Computed values

r²SCAN predicts that half-Heusler ZrCoSb has an enthalpy of formation of -0.77 eV per atom.

r²SCAN gives tetragonal Cu2Al (I4/mmm) a net spin moment of 0.00 μB/atom.

r²SCAN+rVV10 gives the (012) surface of Mg4CoNi2C5 (P-1) a γ_surf of 1.32 J/m^2.

r²SCAN+rVV10 predicts that orthorhombic AgHgTeCl (Pbam) has an enthalpy of formation of -0.42 eV per atom.

evGW0 from r²SCAN predicts that TiW2O8 (C2/c) has a lowest direct quasiparticle bandgap at the evGW₀ level of 4.42 eV.

r²SCAN+rVV10 predicts that cubic CaTl3 (Pm-3m) has an elastic shear modulus of 17 GPa and a tensile modulus of 46 GPa.

Boltzmann equation in r²SCAN predicts that KMn4Se8 (R-3m) has a mode-averaged phonon linewidth normalized by frequency at 300 K with the r2SCAN meta-GGA of 2.4 %.

r²SCAN+rVV10 gives Sr3Mg4Ge4 (Immm) an enthalpy of formation of -0.59 eV per atom.

r²SCAN predicts that hexagonal Ti5Sn3 (P6_3/mcm) has an enthalpy of formation of -0.39 eV per atom.

HSE gives spinel CdGa2O4 a calculated minimum direct energy gap of 3.50 eV. In the lab, it shows a band gap of 3.5 eV (powder, diffuse reflectance).

r²SCAN+DMFT at 600 K with no U on the anions, paramagnetic gives cubic SrNiO3 a lowest plasmon energy ħω_p from DMFT (highest-conductivity or averaged polarization) of 4.67 eV.

r²SCAN+rVV10 gives trigonal LiZrSe2 (P-3m1) an enthalpy of formation of -1.56 eV per atom.

anisotropic Eliashberg theory in r²SCAN predicts that orthorhombic Y6Ag2In (Immm) has an anisotropic Migdal–Eliashberg critical temperature Tc calculated with r²SCAN of 0.9 K.

Meep, on r²SCAN gives Sc3Pd7Si4 (C2/m) (gap: HSE06, wavelength: 193, period: 100, width: 30, height: 150) a WGP extinction ratio at 193 nm of 21.3 dB and a wire-grid transmittance T at λ = 193 nm of 28 %.

r²SCAN gives the (110) face of tetragonal YHf2N3 (I4/mmm) a workfunction of 1.70 eV.

Boltzmann equation in r²SCAN gives orthorhombic SrCaPb (Pnma) a relative coherence contribution to the lattice thermal conductivity at 300 K (BTE, r2SCAN) of 4.00 %, a ratio of maximum to minimum directional lattice thermal conductivity at 300 K from the Boltzmann transport equation with the r2SCAN functional of 1.16, a lattice thermal conductivity along the least conductive direction at 300 K (BTE, r2SCAN) of 1.33 W/m·K, a ⟨Γ/ω⟩ (phonon BTE, r2SCAN, 300 K) of 1.60 % and a directionally averaged lattice thermal conductivity κL at 300 K from the r2SCAN phonon BTE of 1.40 W/m·K.